[PBE] TaTi₂CrC₄ in Cmmm, +2% uniaxial strain along [001], other dimensions held: nearest-neighbor distance averaged over all atoms = 2.149 Å, d_min(Cr–first shell) = 2.127 Å, maximum first-shell bond length around chromium = 2.151 Å
[PET-MAD-S 1.6 (machine-learned potential)] AlGa₂AsSb₂ in I4̄m2: enthalpy of formation = 0.07 eV per atom
[PBE] ordered Zr₀.₅Ti₀.₅PdSn in P4̄m2, at 6 GPa: average volume per atom = 20.0 Å3/atom
[PBEsol] HfTi2SiO8 in Pmm2: wavenumber of the lowest-lying optical phonon at the Brillouin zone centre (negative if imaginary) = -46.54 cm⁻¹, average electronic part of the relative permittivity = 5.197, orientationally averaged refractive index in the long-wavelength limit = 2.280
[HSE06@PBE] corundum-type In2O3 in R-3c: calculated bandgap = 2.40 eV [measured: optical gap 3.08 eV (rhombohedral (corundum-type), from the matched diffraction card and hexagonal indexing, powder, UV-visible absorption)]
[LDA] WTiO₅ in Amm2, +1.5% biaxial strain in the (010) plane: average volume per atom = 13.0 Å3/atom
[PBE] Be in P4₂/mnm (remark: doubtful: it includes the strain energy of another functional's geometry): structural energy difference ΔE relative to the hcp phase = 52.75 meV/atom
[PBE] thiospinel Ni₂CoS₄ in Fd3̄m, -1% biaxial strain in the (100) plane: average volume per atom = 14.7 Å3/atom
[rev-vdW-DF2] CdSnO₂ in P4/nmm: D_calc = 5.424 g/cm³, nearest-neighbor distance averaged over all atoms = 2.255 Å, unit-cell parameter a = 4.140 Å, lattice parameter c = 9.399 Å, average Cd-site bond length (4 nearest neighbors) = 2.201 Å
[GW (G₀W₀@LDA)] rock-salt CsBr in Fm-3m: calculated bandgap = 6.76 eV [measured: CsBr (Pm-3m): band gap 7.3 eV]
[PBEsol] MoWNb in P3m1, -1% biaxial strain in the (0001) plane: average volume per atom = 15.9 Å3/atom
[r²SCAN] Sc₃YLu₂O₉ in P3m1, +1.5% biaxial strain in the (0001) plane: calculated bandgap = 3.77 eV
[r²SCAN] ordered Cd₀.₂Mg₀.₈S₀.₆Se₀.₄ in R3m: total (electronic + ionic) dielectric constant = 7.0
[GW (G₀W₀@PBE)] galena (PbS) in Fm-3m, at 3 GPa: calculated bandgap = 0.48 eV [measured: PbS (cubic, Fm-3m) at ambient pressure: band gap 0.41 eV (298 K)]
[MACE-MPA-0 (machine-learned potential)] W₂TaCN₂ in P3m1, at 2 GPa: average volume per atom = 12.0 Å3/atom
[SevenNet-0 (machine-learned potential)] VKAg₂F₆ in Fm3̄m (remark: without LO-TO splitting): highest Γ-point phonon frequency = 527 cm⁻¹
[MACE-MPA-0 (machine-learned potential)] m-Ni₄B₃, +2% biaxial strain in the (001) plane: average volume per atom = 8.6 Å3/atom [measured: unstrained Ni4B3 (C2/c): volume 8.52 Å³/atom (diffraction)]
[rev-vdW-DF2] ZrNbN₂ in P4/mmm: average volume per atom = 11.3 Å3/atom
[r²SCAN] NbScSr₂O₆ in P4/mmm (remark: doubtful): hole eff. mass (directional harmonic avg.) = 1.466 m0
[r²SCAN] ordered Hf₀.₂₅Zr₀.₇₅O₂ in Pmmm, on the lattice of HfTi3O8: nearest-neighbor distance averaged over all atoms = 1.985 Å, average Zr-site bond length (6 nearest neighbors) = 2.000 Å
[HSE03] GaS, 2D sheet: calculated lowest direct band-gap energy E_dir = 3.222 eV
[r²SCAN] Al₅InP₆ in P3m1: hole eff. mass (directional harmonic avg.) = 0.403 m0
[PBE] GeSi₈C₃ in Cm, +2% uniaxial strain along [001]: unit-cell parameter a = 9.692 Å, b lattice parameter = 3.380 Å, lattice parameter c = 12.24 Å, D_calc = 2.797 g/cm³, nearest-neighbor distance averaged over all atoms = 1.962 Å, d_min(C–first shell) = 1.618 Å
[PBEsol] monoclinic NaOH, +0.75% biaxial strain in the (010) plane: energy difference ΔE with respect to the unstrained lattice = 0.126 meV/atom, mean in-plane normal stress in the tension-positive convention = 0.621 GPa